Within DFT (PBEsol), HfGe₂SiO₈ (Cmmm) is found to have a theoretical band gap of 2.26 eV.
Within SevenNet-l3i5 (machine-learned potential), Cr₃Pt (P6₃/mmc) is found to have an atomic volume of 12.8 Å³/atom. In the lab, Cr3Pt (Pm-3n) shows a volume of 13.08 Å³/atom (diffraction).
Within DFT (r2SCAN), mercuric telluride (P3₂21) ((0001) plane strained biaxially by +2.25%, remaining dimensions unchanged) (remark: without LO-TO splitting) is found to have a highest Γ-point phonon frequency of 180 cm-1. In experiments on HgTe (zinc blende, F-43m), the highest zone-centre phonon is 116 cm⁻¹ (film, 1.5 K, resonant Raman scattering).
Within SCAN, NbWSi2 (Pmmm) (at 3 GPa) is found to have an atomic volume of 14.7 Å³/atom.
HfMoS5 (I4mm) was studied in DFT (PBEsol), where its average DOS within approximately ±0.2 eV of the Fermi level equals 0.536 states/eV per atom.
Mg3S2Se (P-3m1) (+2% biaxial strain in the (11-20) plane, other dimensions held) was studied in DFT (LDA), where its static dielectric constant equals 17.6.
InAlSb₂ (R3m) was studied in HSE06@PBE, where its theoretical band gap equals 0.78 eV.
Within rev-vdW-DF2, manganese dichloride (C2/m) (biaxially strained by -1% in the (001) plane) (remark: doubtful) is found to have a conduction-band effective mass of 2.18 m₀.